Computed values

DFT (PBEsol) predicts that GaTi₆Si (Pm3̄, no. 200) has a volumetric mass density of 5.197 g cm⁻³, a mean nearest-neighbour (NN) spacing of 2.552 Å, an a-axis lattice constant of 4.973 Å and an avg. NN distance at the Ti site (14 neighbors) of 2.890 Å.

r2SCAN meta-GGA gives Nb2WO8 (Cm) a volumetric mass density of 5.371 g cm⁻³, a mean nearest-neighbour (NN) spacing of 1.843 Å, an a-axis lattice constant of 20.51 Å, a unit-cell parameter b of 3.785 Å, a β (conventional cell) of 90.43 deg and an avg. NN distance at the Nb site (5 neighbors) of 1.966 Å.

r2SCAN meta-GGA gives InTl₂Cs₃O₆ (C2/m, no. 12) a volumetric mass density of 7.891 g cm⁻³, a mean nearest-neighbour (NN) spacing of 2.452 Å, an a-axis lattice constant of 6.072 Å, a unit-cell parameter b of 10.52 Å, a unit cell dimension c of 7.004 Å and a β (conventional cell) of 106.8 deg.

Measurements on Ta2O5 (phase not stated) at ambient pressure find a density of 8.24 g/cm³. r2SCAN meta-GGA predicts that Ta₂O₅ (C2/m, no. 12) (P = 3 GPa) has a volumetric mass density of 7.941 g cm⁻³, a mean nearest-neighbour (NN) spacing of 1.910 Å, a d_min(O–first shell) of 1.891 Å, a longest O–X distance (X = first-shell neighbor) of 2.060 Å and a volume change of -24.63 %.

r2SCAN meta-GGA predicts that HfAu6Ga (P4/mmm) has a volumetric mass density of 16.60 g cm⁻³, a mean nearest-neighbour (NN) spacing of 2.876 Å, an a-axis lattice constant of 6.171 Å, a unit cell dimension c of 3.758 Å and an avg. NN distance at the Au site (12 neighbors) of 2.948 Å.

r2SCAN meta-GGA predicts that Pb₂SrTe₃ (P3̄m1, no. 164) has a volumetric mass density of 6.801 g cm⁻³, a mean nearest-neighbour (NN) spacing of 3.293 Å, an a-axis lattice constant of 4.667 Å, a unit cell dimension c of 11.45 Å and an avg. NN distance at the Pb site (6 neighbors) of 3.285 Å.

DFT (PBEsol) gives Al₂CuPt₃ (P3m1, no. 156) a volumetric mass density of 13.42 g cm⁻³, a mean nearest-neighbour (NN) spacing of 2.555 Å, an a-axis lattice constant of 2.817 Å, a unit cell dimension c of 12.65 Å and an avg. NN distance at the Pt site (12 neighbors) of 2.749 Å.

r2SCAN meta-GGA gives Pd₂GeSb (Pmc2₁, no. 26) a volumetric mass density of 9.131 g cm⁻³, a mean nearest-neighbour (NN) spacing of 2.575 Å, an a-axis lattice constant of 3.912 Å, a unit-cell parameter b of 6.605 Å, a unit cell dimension c of 5.732 Å and an avg. NN distance at the Pd site (10 neighbors) of 2.858 Å.

DFT (PBEsol) predicts that Au₄V (C2/m, no. 12) has a volumetric mass density of 17.02 g cm⁻³, a mean nearest-neighbour (NN) spacing of 2.798 Å, an a-axis lattice constant of 9.069 Å, a unit-cell parameter b of 3.975 Å, a unit cell dimension c of 6.408 Å and a β (conventional cell) of 134.9 deg.

When BiIrS (P213) is measured, the density is 12.41 g/cm³ (pyrite type, 298 K, ordered, X-ray density) and a = 6.14 Å (single crystal, single-crystal X-ray diffraction). HSE06 hybrid DFT gives ullmannite-type BiIrS a volumetric mass density of 12.40 g cm⁻³, a mean nearest-neighbour (NN) spacing of 2.503 Å, an a-axis lattice constant of 6.146 Å and an average distance from S to its 4 nearest neighbors of 2.489 Å.

DFT (PBEsol) predicts that BiAgLiNa (F4̄3m, no. 216) has a volumetric mass density of 6.878 g cm⁻³, a mean nearest-neighbour (NN) spacing of 3.007 Å, an a-axis lattice constant of 6.944 Å and an avg. NN distance at the Bi site (8 neighbors) of 3.007 Å.

r2SCAN meta-GGA gives SnAu₂Zn (Fm3̄m, no. 225) a volumetric mass density of 12.68 g cm⁻³, a mean nearest-neighbour (NN) spacing of 2.907 Å, an a-axis lattice constant of 6.715 Å and an avg. NN distance at the Zn site (8 neighbors) of 2.907 Å.

HSE06 hybrid DFT gives HgZnMgO₃ (P2/m, no. 10) a volumetric mass density of 7.815 g cm⁻³, a mean nearest-neighbour (NN) spacing of 2.042 Å, an a-axis lattice constant of 5.423 Å, a unit-cell parameter b of 3.136 Å, a unit cell dimension c of 8.647 Å and a β (conventional cell) of 102.1 deg.

r2SCAN meta-GGA gives TiHf₂In (P4/mmm, no. 123) a volumetric mass density of 10.37 g cm⁻³, a mean nearest-neighbour (NN) spacing of 3.021 Å, an a-axis lattice constant of 3.047 Å, a unit cell dimension c of 8.965 Å and an avg. NN distance at the In site (12 neighbors) of 3.155 Å.

r2SCAN meta-GGA predicts that Al₂AgZn (P4/mmm, no. 123) has a volumetric mass density of 5.892 g cm⁻³, a mean nearest-neighbour (NN) spacing of 2.809 Å, an a-axis lattice constant of 2.818 Å, a unit cell dimension c of 8.066 Å and an avg. NN distance at the Zn site (8 neighbors) of 2.806 Å.

r2SCAN meta-GGA predicts that SnScAl₂ (P4/mmm, no. 123) has a volumetric mass density of 4.712 g cm⁻³, a mean nearest-neighbour (NN) spacing of 3.003 Å, an a-axis lattice constant of 4.253 Å, a unit cell dimension c of 4.240 Å and an avg. NN distance at the Al site (12 neighbors) of 3.004 Å.

HSE06 hybrid DFT gives KAgH2F4 (I422) a volumetric mass density of 3.675 g cm⁻³, a mean nearest-neighbour (NN) spacing of 1.523 Å, an a-axis lattice constant of 5.552 Å, a unit cell dimension c of 6.596 Å and an avg. NN distance at the Ag site (8 neighbors) of 2.695 Å.

r2SCAN meta-GGA gives CuCo₇ (Fm3̄m, no. 225) a volumetric mass density of 9.072 g cm⁻³, a mean nearest-neighbour (NN) spacing of 2.488 Å, an a-axis lattice constant of 7.038 Å and an avg. NN distance at the Co site (12 neighbors) of 2.488 Å.

r2SCAN meta-GGA gives SnAg₄Pt (C2/m, no. 12) a volumetric mass density of 11.66 g cm⁻³, a mean nearest-neighbour (NN) spacing of 2.755 Å, an a-axis lattice constant of 9.347 Å, a unit-cell parameter b of 4.348 Å, a unit cell dimension c of 5.561 Å and a β (conventional cell) of 110.0 deg.

r2SCAN meta-GGA gives ZnCdMg₂Se₄ (P4̄2m, no. 111) a volumetric mass density of 4.335 g cm⁻³, a mean nearest-neighbour (NN) spacing of 2.521 Å, an a-axis lattice constant of 5.936 Å, a unit cell dimension c of 5.894 Å and an avg. NN distance at the Se site (4 neighbors) of 2.566 Å.

DFT (PBEsol) predicts that CsRbCaH4 (I4mm) has a volumetric mass density of 2.899 g cm⁻³, a mean nearest-neighbour (NN) spacing of 2.468 Å, an a-axis lattice constant of 4.488 Å, a unit cell dimension c of 14.93 Å and an avg. NN distance at the Rb site (9 neighbors) of 3.116 Å.

DFT (PBEsol) predicts that Na₃H₃I₂ClBr₃ (Cm, no. 8) has a volumetric mass density of 2.830 g cm⁻³, a mean nearest-neighbour (NN) spacing of 1.983 Å, an a-axis lattice constant of 7.727 Å, a unit-cell parameter b of 13.42 Å, a unit cell dimension c of 7.075 Å and a β (conventional cell) of 106.1 deg.

r2SCAN meta-GGA gives NbFe4Au (F-43m) a volumetric mass density of 10.51 g cm⁻³, a mean nearest-neighbour (NN) spacing of 2.555 Å, an a-axis lattice constant of 6.872 Å and an avg. NN distance at the Nb site (16 neighbors) of 2.879 Å.

r2SCAN meta-GGA predicts that AgRu₂W (Cmcm, no. 63) has a volumetric mass density of 13.89 g cm⁻³, a mean nearest-neighbour (NN) spacing of 2.660 Å, an a-axis lattice constant of 5.733 Å, a unit-cell parameter b of 9.321 Å, a unit cell dimension c of 4.418 Å and an avg. NN distance at the Ag site (12 neighbors) of 2.770 Å.